First-principles data

crystal & space group & case & lab value & theory & remark & result \\
\hline
N & Cmcm & - & N2 (Pa-3): optical gap 8.5 eV (film, 6 K, VUV absorption) & PBEsol+D3(BJ) & - & calculated minimum direct band gap 7.245 eV \\
RhAuO$_{2}$ & R$\bar{3}$m & shear strain of +1.8% between the [1$\bar{1}$00] and [0001] directions & - & mBJ & - & optical absorption threshold at 10 per micron 1.915 eV; 589 nm reflectivity 36.66 %; refractive index n (λ = 589 nm) 3.791; k (589 nm) 0.993; refractive index n (λ = 193 nm) 1.809; k (193 nm) 1.039 \\
TiZnNa$_{2}$Te$_{4}$ & I$\bar{4}$ & - & - & PBEsol & - & effective mass of electrons 0.64 m0 \\
C$_{10}$H$_{8}$ClP$_{3}$ & P$\bar{1}$ & - & - & r²SCAN+rVV10 & - & effective mass of electrons 2.49 m0 \\
SiBiTe$_{3}$ & P2$_{1}$/m & - & - & HSE06 & doubtful & near-Fermi-level density of states (DOS, window half-width ≈ 0.2 eV) 0.203 states/eV per atom \\
CuNa$_{2}$SbS$_{4}$ & Pmm2 & - & - & PBEsol & doubtful: it relaxed to a cell whose proportions differ from the given one's by over 8% & calculated band gap 0.0 eV \\
Ag2Tl & Cmcm & - & - & LDA & - & calculated band gap 0.0 eV \\
Sr2Mo2CP2 & C2/m & +1% biaxial strain in the (100) plane & - & LDA & - & near-Fermi-level density of states (DOS, window half-width ≈ 0.2 eV) 0.700 states/eV per atom \\
Zn$_{2}$Ag$_{5}$ & P$\bar{1}$ & - & - & PBEsol & - & average volume per atom 16 Å^3/atom \\
A15 Ti3Ir & Pm-3n & +0.75% uniaxial strain along [110] & - & revTPSS & doubtful: the cells may differ in a second way, such as a distortion that only some of them made, so their differences needn't come from the stated change & near-Fermi-level density of states (DOS, window half-width ≈ 0.2 eV) 1.230 states/eV per atom \\
CdPt$_{2}$Mn & P4/mmm & - & - & PBEsol & - & net magnetic moment μ 0.0 μB per atom \\
NiZr$_{2}$AsP & P6$_{3}$/mmc & - & - & MACE-MPA-0 (machine-learned potential) & - & bulk modulus B 170 GPa \\